DFT results

compound & symmetry & expt. & method & result \\
\hline
Ni1 P3 Rh1 S1 & Pc, #7 & - & HSE06 & calculated VBM–CBM gap 0.30 eV \\
Tl2Te3 & Immm & Tl2Te3 (Cc): volume 32.91 Å³/atom (diffraction) & r2SCAN & volume 35.3 Å3/atom \\
CdGaCl5 & I-4 & - & r²SCAN+rVV10 & ΔEf -1.38 eV per atom \\
MgAuGa & F-43m & - & r2SCAN & width of the transparency window above the lowest plasmon 0.00 eV; width of the photon-energy range with indefinite permittivity 0.00 eV; C*ab 18; L* colour parameter 93; red–green coordinate a* -6; CIE 1976 colour parameter b* 17 \\
1212-type TlBa2YCu2O7 & - & ordered moment 0.52 μB (powder, for Cu, neutron diffraction) & r²SCAN+rVV10 & largest atomic magnetic moment 0.49 Bohr magnetons; magnetization 0.00 T; energy by which FM order is favored over the best competing order -56 meV per magnetic atom \\
La2Ge5Si & Amm2 & - & r²SCAN+rVV10 & ΔEf -0.48 eV per atom \\
BrF3 (bromine trifluoride) & P212121, #19 & - & r²SCAN+rVV10 & Raman shift of the most intense peak 625 cm⁻¹; dS/dΩ of the strongest Raman line with ω > 50 cm⁻¹ 357.6 10⁻⁹ per cm and steradian; Raman efficiency summed over all non-longitudinal modes above 50 cm⁻¹ 1385.7 10⁻⁹ per cm and steradian; integrated intensity of the dominant Raman line normalised to the sum over all lines above 50 cm⁻¹ (LO lines excluded) 26 %; highest Γ-point phonon frequency without LO–TO splitting 640 cm⁻¹ \\
orthorhombic hydrocyanic acid & - & - & r2SCAN & volume 13.8 Å3/atom \\
PtZnSn & F-43m & - & r2SCAN & ΔEf -0.49 eV per atom \\
Cl12 Cs4 Ge3 Zn1 & R3m, #160 & - & r²SCAN+rVV10 & total (electronic + ionic) dielectric constant 11.5 \\
InGaSe2 & R3m & - & r²SCAN+rVV10 & volume 26.9 Å3/atom \\
Br1 Ca4 I1 N2 & R-3m, #166 & - & r2SCAN & ΔEf -1.51 eV per atom \\